{"compound": "rock-salt CaO", "space_group": "Fm3̄m, no. 225", "system": "temperature: 300, carriers: electrons, doping: 19", "method": "AMSET in r²SCAN", "electron mobility at 300 K (AMSET) [cm²/Vs]": 68, "AMSET thermopower at n = 10¹⁹ cm⁻³ and T = 300 K [μV K⁻¹]": -286, "n-type PF_max at 300 K calculated with AMSET [μW/(cm K²)]": 19.8}
{"compound": "SrGeSe₂", "space_group": "Pmc2₁, no. 26", "method": "AMSET without the carriers' screening of phonons (r²SCAN's bands fitted to HSE06's, with spin-orbit coupling)", "electron mobility at 300 K (AMSET) [cm²/Vs]": 65, "n-type PF_max at 300 K calculated with AMSET [μW/(cm K²)]": 3.3, "AMSET thermopower at n = 10¹⁹ cm⁻³ and T = 300 K [μV K⁻¹]": -185, "peak n-type ZT at 300 K with an assumed lattice thermal conductivity": 0.09, "μe (AMSET, 300 K, second-best axis) [cm²/Vs]": 55, "inverse electron lifetime due to polar phonons in the impurity-free crystal at 300 K [per ps]": 76.9}
{"compound": "Bi₂SeS₂", "space_group": "R3̄m, no. 166", "method": "AMSET without the carriers' screening of phonons (r²SCAN's bands fitted to HSE06's, with spin-orbit coupling)", "electron mobility at 300 K (AMSET) [cm²/Vs]": 206, "n-type PF_max at 300 K calculated with AMSET [μW/(cm K²)]": 3.2, "AMSET thermopower at n = 10¹⁹ cm⁻³ and T = 300 K [μV K⁻¹]": -117, "peak n-type ZT at 300 K with an assumed lattice thermal conductivity": 0.09, "μe (AMSET, 300 K, second-best axis) [cm²/Vs]": 284, "inverse electron lifetime due to polar phonons in the impurity-free crystal at 300 K [per ps]": 48.5, "experimental value": "Bi2SeS2 (Pnma): electron mobility 21.1 cm²/(V s) (polycrystal, 99% dense, 6e+18 carriers per cm³, 295 K, Hall mobility, van der Pauw Hall effect)"}
{"compound": "Ag₂HgSiSeS₃", "space_group": "Cm, no. 8", "system": "temperature: 300, carriers: electrons, doping: 19", "method": "AMSET, without screening, in r²SCAN with spin-orbit coupling", "electron mobility at 300 K (AMSET) [cm²/Vs]": 117, "AMSET thermopower at n = 10¹⁹ cm⁻³ and T = 300 K [μV K⁻¹]": -113, "n-type PF_max at 300 K calculated with AMSET [μW/(cm K²)]": 1.9}